{"compound": "GaSb-I", "system": "r2SCAN+rVV10 optimized structure", "method": "G0W0@HSE06", "calculated band gap Eg [eV]": 1.08, "expt.": "band gap 0.75 eV (zincblende, 300 K)"}
{"compound": "cubic CdSe", "space_group": "No. 216", "method": "r2SCAN meta-GGA", "calculated smallest valence-to-conduction band separation at the same k-point [eV]": 1.02, "expt.": "band gap 1.7 eV (zincblende, 300 K)"}
{"compound": "Ba6SbB3S12", "space_group": "No. 14", "method": "HSE06, corrected for spin-orbit coupling", "E_form [eV per atom]": -1.55}
{"compound": "BeAlSiO5H", "space_group": "No. 14", "method": "optB88-vdW", "shear modulus (isotropic average) [GPa]": 93.9, "isotropic modulus of elasticity E [GPa]": 233, "isotropic Poisson's ratio": 0.238, "elastic constant C11 [GPa]": 276, "elastic constant C12 [GPa]": 83.0, "elastic constant C13 [GPa]": 99.0}
{"compound": "rock-salt CrN", "method": "r2SCAN+D4", "calculated band gap Eg [eV]": 0.27}
{"compound": "Cs5P5Se12", "space_group": "No. 81", "system": "r2SCAN+rVV10 optimized structure", "method": "CAM-B3LYP", "calculated band gap Eg [eV]": 4.79, "expt.": "optical gap 2.17 eV (approximate absorption edge)"}
{"compound": "YAu2", "space_group": "I4/mmm", "method": "DFT (PBEsol)", "E_form [eV per atom]": -0.88, "expt.": "formation enthalpy -253.8 kJ/mol (high-temperature direct synthesis calorimetry)"}
{"compound": "alpha-FeP4", "method": "PBE0", "cell volume per atom [A^3/atom]": 14.2, "expt.": "FeP4 (C2221): volume 14.13 Å³/atom (diffraction)"}
{"compound": "CdI2-type VCl2", "method": "HSE06+D3", "E_form [eV per atom]": -1.86, "expt.": "formation enthalpy -110 kcal/mol, or -1.59 eV/atom (CdI2 type, 298 K)"}
{"compound": "ZnNa2Ge2S6", "space_group": "No. 9", "method": "HSE06 hybrid DFT", "remark": "it relaxed far from the starting structure", "cell volume per atom [A^3/atom]": 24.1, "expt.": "volume 22.68 Å³/atom (293 K, diffraction)"}
{"compound": "Mo3Ni2O8", "space_group": "No. 186", "method": "DFT-LDA", "Ni spin magnetic moment ms [Bohr magnetons]": 1.22, "expt.": "ordered moment 1.1 μB (hexagonal, polar honeycomb M2Mo3O8 type, single crystal, for Ni, 2 K, single-crystal neutron diffraction)"}
{"compound": "alpha-USi2", "method": "r2SCAN+D4", "cell volume per atom [A^3/atom]": 18.5, "expt.": "volume 18.14 Å³/atom (diffraction)"}
{"compound": "NaCl-type TmTe", "system": "4f states included as valence states", "method": "HSE06 hybrid DFT", "calculated band gap Eg [eV]": 0.81, "expt.": "band gap 0.35 eV"}
{"compound": "pyrochlore Ta2Sn2O7", "system": "r²SCAN-relaxed geometry", "method": "DD-RSH-CAM with spin-orbit coupling", "calculated smallest valence-to-conduction band separation at the same k-point [eV]": 2.58}
{"compound": "cubic CoSe2", "method": "B3LYP", "E_form [eV per atom]": -0.32, "expt.": "formation enthalpy -92.5 kJ/mol, or -0.32 eV/atom (298.15 K, from cell measurements at 343 to 431 K, electrochemical cell)"}
{"compound": "MgIn2S4", "space_group": "Imma", "system": "on the r2SCAN structure", "method": "HISS", "calculated band gap Eg [eV]": 2.47}